Computed values

| formula | symmetry | case | theory | remark | result | experiment |
|---|---|---|---|---|---|---|
| MgHg4S5 | I-4 | - | r2SCAN | doubtful | formation energy -0.48 eV per atom | - |
| triclinic InGa2AlSb4 | P1 | P1-ordered, unlike-pair fraction 60% | PBE | - | formation energy -0.14 eV per atom | - |
| orthorhombic SrTiO3 | Amm2 | +0.8% strain applied along the [100] axis | r2SCAN | - | lowest optical phonon at the zone centre (negative if imaginary) -121.7 cm⁻¹; mean electronic relative permittivity 5.559; long-wavelength refractive index (mean over directions) 2.358 | unstrained SrTiO3 (Pm-3m): refractive index 2.417 (at 580 nm); unstrained SrTiO3 (perovskite, Pm-3m): electronic permittivity 5.2 |
| gamma-TiCu | P4/nmm | - | PBE | - | density of states at the Fermi level 0.605 states/eV per atom; mean Fermi velocity 3.781 10⁵ m/s | - |
| tetragonal TiNbN2 | P4/mmm | ε = +1% along [001], all other strain components zero | r2SCAN | - | density of states within about 0.2 eV of the Fermi level 0.429 states/eV per atom; mean Fermi velocity 8.442 10⁵ m/s | - |
| monoclinic MgZn5O6 | Cm | ε = +3.6% along [001], all other strain components zero | PBE | - | hole mass (harmonic mean over directions) 0.542 m_e; energy relative to the unstrained cell 8.307 meV/atom; uniaxial stress, positive in tension 6.211 GPa | - |
| rhombohedral PdCoOS | R3m | ε = +2.4% along [0001], all other strain components zero | AM05 | - | energy relative to the unstrained cell 10.54 meV/atom; uniaxial stress, positive in tension 10.63 GPa | - |
| SiGe5P8 | Pm | - | PET-OMat-S (machine-learned potential) | - | formation energy 0.19 eV per atom | - |
| D022-TiGa3 | I4/mmm | - | PET-OMat-S (machine-learned potential) | - | volume 15.9 Å³ per atom | volume 15.67 Å³/atom (diffraction) |
| Se | P3121 | - | LDA | - | volume 23.0 Å³ per atom | volume 27.26 Å³/atom (diffraction) |
| In4GaAlP6 | Cm | +1.12% shear strain between [001] and [010] | PBEsol | - | mean distance to the nearest neighbour 2.459 Å; shortest distance from Ga to its first shell of neighbours 2.393 Å; longest distance from Ga to its first shell of neighbours 2.398 Å | - |
| trigonal Sc2Ge2Te5 | P-3m1 | +1% biaxial strain parallel to (0001) | LDA | doubtful | electron effective mass 0.46 electron masses | - |
| rocksalt TiC | - | +2% strain applied along the [001] axis | GFN1-xTB (tight binding) | - | lowest optical phonon at the zone centre (negative if imaginary) 322.2 cm⁻¹ | - |
| HfZrNbN3 | I4mm | -1% biaxial strain in the (110) plane | r2SCAN | - | energy relative to the unstrained cell 5.124 meV/atom; mean in-plane stress, positive in tension -6.961 GPa | - |
| cubic ZrOS | - | - | HSE06@PBE | - | calculated band gap 3.77 eV | - |
| tetragonal Fe2CoNi | P4/mmm | under biaxial strain of +2% in the (001) plane, other dimensions fixed | EAM (force field) | - | energy relative to the unstrained cell 9.032 meV/atom; mean in-plane stress, positive in tension 6.168 GPa | - |